cotunnite-type magnesium hydride; PBEsol; computed E_g^dir 3.291 eV
cubic Ba2CaWO6 (barium calcium tungstate) [Fm-3m], -1.6% (001) biaxial strain; HSE06@PBE; computed E_g^dir 4.712 eV; vs observed: unstrained Ba2CaWO6 (I4/m): band gap = 3.6 eV (powder, diffuse reflectance)
orthorhombic Pb2ZrTiO6 (PZT 50/50) [Amm2]; HSE06; computed E_g^dir 3.329 eV
trigonal Al3As2Sb [P3m1]; PBEsol; computed E_g^dir 0.648 eV
sinoite (disilicon dinitride oxide), at p = 10 GPa; LDA; computed E_g^dir 5.730 eV
monoclinic LaYNb2O8 [C2]; HSE06@PBE; computed E_g^dir 5.738 eV
Na3Cl2I [P-3m1], +0.8% biaxial strain in the (0001) plane; PBEsol; computed E_g^dir 2.897 eV
sulvanite-type copper tantalum telluride; WC; computed E_g^dir 1.567 eV
Ge2As2Te5 [P-3m1], +2.4% biaxial strain in the (0001) plane; r²SCAN+rVV10; computed E_g^dir 0.382 eV
rhombohedral SnZrO3 [R3m], +1% biaxial (0001) strain at constant perpendicular cell length; HSE06; computed E_g^dir 3.706 eV
CdZnF4, two-dimensional structure; PBEsol; computed E_g^dir 3.918 eV
Ge2SbGaSe5 [P3m1]; HSE06; computed E_g^dir 0.589 eV
SnS2 [Fd-3m]; PBE+D3(BJ); computed E_g^dir 1.204 eV; vs observed: SnS2 (CdI2 type, P-3m1): smallest direct gap = 2.88 eV (single crystal, forbidden direct transitions, optical absorption)
InAl3As4 [P-43m]; GLLB-SC; computed E_g^dir 2.142 eV
monoclinic HfZrO4 (HZO) [Pc], -2% (100) biaxial strain; HSE06@PBE; computed E_g^dir 5.930 eV
CdSn3O4, two-dimensional structure; LDA; computed E_g^dir 1.540 eV
orthorhombic ScPb2NbO6 [Pmm2], uniaxially strained by +1% along [010]; PBEsol; computed E_g^dir 2.359 eV; vs observed: unstrained ScPb2NbO6 (alloy, Pm-3m): band gap = 3.2 eV (optical absorption edge)
hexagonal TiSiC2 [P6_3mc]; AM05+SOC; computed E_g^dir 0.983 eV
monoclinic Mg2GaAl3O8 [Cm]; PBEsol+D3; computed E_g^dir 3.357 eV
B1 barium sulphide, uniaxially strained by +1% along [110]; PBE; computed E_g^dir 2.263 eV; vs observed: unstrained BaS (NaCl structure, Fm-3m): smallest direct gap = 3.94 eV (2 K, at X)
triclinic HfTiBr5Cl3 [P1], -1.5% (001) biaxial strain; PBE; computed E_g^dir 1.764 eV
tetragonal CaSrO4 [I422], uniaxially strained by +3% along [001]; HSE06@PBE; computed E_g^dir 4.868 eV
monoclinic zirconium dioxide; PBE0@PBE; computed E_g^dir 6.369 eV; vs observed: smallest direct gap = 5.3 eV (monoclinic, electron energy loss spectroscopy)
wurtzite GaAs [P63mc]; GW (G0W0 from PBE); computed E_g^dir 0.838 eV; vs observed: GaAs (zincblende, F-43m): band gap = 1.42 eV (297 K, earlier measurement quoted from literature)
tetragonal Li2HfWO6 [P4/m]; HSE06@PBE; computed E_g^dir 4.062 eV
rhombohedral silver bismuth selenide, uniaxially strained by +2.4% along [11-20]; SCAN (remark: doubtful: the gap is so narrow that the bands may be crossed or inverted); computed E_g^dir 0.833 eV
orthorhombic Sn2SSe [Pmn2_1]; GLLB-SC; computed E_g^dir 1.384 eV
Sn2OF2 [C2/m], +0.5% biaxial strain in the (001) plane; HSE06@PBE; computed E_g^dir 3.403 eV
wurtzite aluminum nitride; r²SCAN; computed E_g^dir 4.927 eV; vs observed: band gap = 6.28 eV (wurtzite, 300 K)
Ba3SrSn2O8 [Amm2]; rSCAN; computed E_g^dir 3.407 eV
rhombohedral Ge9Si [R3m]; HSEsol (remark: doubtful: the step to a band edge, which was taken from another method's bands, may not hold here); computed E_g^dir 0.841 eV
orthorhombic In2AlP2As [Imm2]; GW (G0W0 from PBE); computed E_g^dir 1.754 eV